Compound & Symmetry & System & measured & Theory & Remark & Result \\
\hline
ZnO (zinc(II) oxide) & - & +0.5% axial strain in the [11-20] direction & ZnO (P63mc): highest zone-centre phonon = 552 cm⁻¹ (the silent B1 mode, at 10 K, by inelastic neutron scattering, on a single crystal) & Tersoff (force field) & without LO-TO splitting & ω_max(Γ) 669 cm-1 \\
sodium manganese silver oxide NaMn4AgO8 & No. 7 & - & - & PBE+U & - & calculated band gap on the k-point mesh, which may exceed the true gap (0 if below 0.1 eV) 0.58 eV \\
Zr4Nb2CN5 & Pm & +2% biaxial strain in the (100) plane & - & DFT-PBEsol & - & density of states within about 0.4 eV of the Fermi energy 0.353 states/eV per atom; strain energy 14.20 meV per atom; average in-plane stress (tensile positive) 9.799 GPa \\
GeZn5O6 & No. 156 & - & - & MACE-MPA-0 (machine-learned potential) & without LO-TO splitting & ω_max(Γ) 546 cm-1 \\
MgCdSSe & No. 160 & +2.25% axial strain in the [11-20] direction & - & DFT-PBEsol & - & electron band mass 0.15 mₑ \\
Ga3P2As & No. 119 & - & - & DFT-PBEsol & - & GH 49.63 GPa; Young's modulus E in the Hill approximation 123.3 GPa; elastic stiffness constant C11 155.3 GPa; elastic stiffness constant C12 27.71 GPa; elastic stiffness constant C13 56.49 GPa \\
intermetallic MnFeCo6 & No. 123 & - & - & MS2 & - & total magnetic moment per atom 1.9 Bohr magnetons per atom \\
cadmium titanium arsenide CdTiAs2 & No. 160 & - & - & PET-OMAD-S (machine-learned potential) & - & cell volume per atom 24 Å³ per atom \\
α-silicon nitride & - & (11-20)-plane biaxial strain: -1% & - & DFT-PBEsol & - & strain energy 3.128 meV per atom; average in-plane stress (tensile positive) -4.640 GPa \\
gallium aluminum oxide GaAl3O6 & No. 148 & - & - & DFT-PBEsol & - & wavenumber of the lowest-lying optical phonon at the Brillouin zone centre (negative if imaginary) 172.7 cm-1; mean clamped-ion dielectric constant 3.401; static refractive index n(0) averaged over directions 1.844; birefringence Δn (ne − no) -0.083 \\
bismuth ruthenium scandium oxide Bi2RuScO6 & No. 146 & - & - & MACE-MPA-0 (machine-learned potential) & - & elastic stiffness constant C44 50.55 GPa; Poisson's ratio (Voigt–Reuss–Hill average) 0.315; longitudinal sound velocity vl (polycrystalline) 4.307 km s⁻¹; polycrystalline transverse sound velocity 2.240 km s⁻¹; Debye temperature from elastic wave velocities 313.3 K \\
zinc gallium aluminum oxide Zn6GaAl3O12 & No. 8 & +1% axial strain in the [001] direction & - & MACE-MPA-0 (machine-learned potential) & - & cell volume per atom 11 Å³ per atom \\
zinc gallium aluminum oxide Zn2Ga3AlO8 & No. 166 & +1.5% biaxial (0001) strain at constant perpendicular cell length & - & DFT-PBEsol & - & strain energy 6.003 meV per atom; average in-plane stress (tensile positive) 6.521 GPa \\
magnesium zinc oxide Mg3ZnO4 & No. 65 & - & - & DFT-PBEsol & - & cell volume per atom 9 Å³ per atom \\
HfSe2 & P42/nmc & - & - & PET-OMAD-S (machine-learned potential) & - & cell volume per atom 23 Å³ per atom \\
Ge2Bi2S5 & No. 8 & - & - & DFT (LDA) & doubtful: it includes the strain energy of another functional's geometry & heat of formation -0.3 eV atom⁻¹ \\
tantalum niobium carbide Ta3Nb2C5 & No. 12 & (001)-plane biaxial strain: +2% & - & DFT-PBEsol & - & cell volume per atom 11 Å³ per atom \\
MgCdZn2Si2O8 & C2 & -1.5% biaxial strain in the (010) plane, other dimensions held & - & DFT-PBEsol & - & calculated smallest direct gap 2.731 eV \\
strontium aluminum selenide SrAl2Se4 & No. 66 & lattice parameters set to SrGa2Se4 values & - & DFT-r2SCAN & doubtful & direction-averaged hole mass mh (harmonic mean) 0.733 mₑ \\
MoW3Se6Te2 & - & isolated sheet, uniaxial strain of -1% in the sheet plane, transverse to the shortest primitive vector & - & DFT-PBEsol & - & cell length a 6.605 angstrom; lattice parameter b 11.49 angstrom; average nearest-neighbor distance ⟨dNN⟩ 2.548 angstrom; thickness t measured between outermost atomic centres 3.577 angstrom; shortest W–neighbor distance in the first coordination shell 2.514 angstrom; d_max from W to its first coordination shell 2.714 angstrom \\
Ta2ZnSn & Pmmm & +1.6% biaxial strain in the (001) plane & - & DFT-PBE & without LO-TO splitting & ω_max(Γ) 181 cm-1 \\
SnSi5 & P3m1 & - & - & PET-OMat-S (machine-learned potential) & - & cell volume per atom 23 Å³ per atom \\
MnP-type nickel germanide & - & (010)-plane biaxial strain: +1.6% & unstrained NiGe (Pnma): volume = 13.40 Å³/atom (diffraction) & DFT-PBE & - & cell volume per atom 14 Å³ per atom \\
Sb3N5 & No. 63 & - & - & revPBE & doubtful: it includes the strain energy of another functional's geometry & heat of formation 0.8 eV atom⁻¹ \\
NaCl-type lutetium monoselenide & - & - & - & PET-OMAD-S (machine-learned potential) & - & heat of formation -1.5 eV atom⁻¹ \\
Hf2ZrO6 & P-3m1 & - & - & DFT-PBEsol & - & cell volume per atom 11 Å³ per atom \\
intermetallic AlV & No. 187 & (0001)-plane biaxial strain: -0.75% & - & MACE-MPA-0 (machine-learned potential) & - & cell volume per atom 14 Å³ per atom \\
Zn5S3Se2 & No. 8 & - & - & HSE06+D3(BJ)-ATM & - & calculated Eg 2.9 eV \\
intermetallic Ca3Ni2Ga7 & No. 166 & - & - & DFT-PBE & - & maximum site-projected spin moment 0.000 μ_B \\
intermetallic TiW2 & No. 69 & - & - & rev-vdW-DF2 & - & density of states within about 0.2 eV of the Fermi energy 1.000 states/eV per atom; Fermi velocity averaged over the Fermi surface 4.572 10⁵ m/s \\
manganese zirconium oxide MnZrO3 & No. 148 & - & - & HSE03 & - & calculated Eg 4.3 eV \\
CoRu & P3m1 & - & - & DFT (LDA) & doubtful & calculated Eg 0.0 eV \\